DFT results

| crystal | space group | system | theory | volume [Å3/atom] | measured |
|---|---|---|---|---|---|
| hexagonal Ag₄CTe₆O | P6̄2m | - | SevenNet-0 (machine-learned potential) | 25.5 | - |
| rocksalt germanium(II) selenide | Fm3̄m | - | PW91 | 22.6 | GeSe (Pnma): volume = 22.57 Å³/atom (diffraction) |
| ε-Ti2N | P42/mnm | - | PET-OMat-S (machine-learned potential) | 12.4 | volume = 12.37 Å³/atom (diffraction) |
| InGa2AlAs4 | P-4m2 | -2.4% uniaxial strain along [100] | GFN1-xTB (tight binding) | 23.6 | - |
| rhombohedral Sn₃ZrTe₈ | R3̄m | - | DFT-PBEsol | 31.0 | - |
| NaNO2 | Imm2 | - | DFT-PBEsol | 13.4 | volume = 13.92 Å³/atom (diffraction) |
| orthorhombic ZnNiO₄ | Amm2 | - | rev-vdW-DF2 | 9.4 | - |
| rhombohedral HfZn₃MgO₆ | R3m | - | DFT-PBE | 12.2 | - |
| cubic elemental iron (Fe) | Im3̄m | starting from orthorhombic Fmmm | DFT-PBEsol | 11.0 | volume = 11.76 Å³/atom (298 K, diffraction) |
| rhombohedral AlGaP₂ | R3m | R3m configuration, 50% heteroatomic pairs | GFN1-xTB (tight binding) | 21.9 | - |
| Al2PAs | R3m | +3% uniaxial strain along [0001] | PET-MAD-S 1.6+D3(BJ) (machine-learned potential) | 21.8 | - |
| orthorhombic PdPtFe₂ | Cmmm | - | PET-OMat-S (machine-learned potential) | 13.9 | - |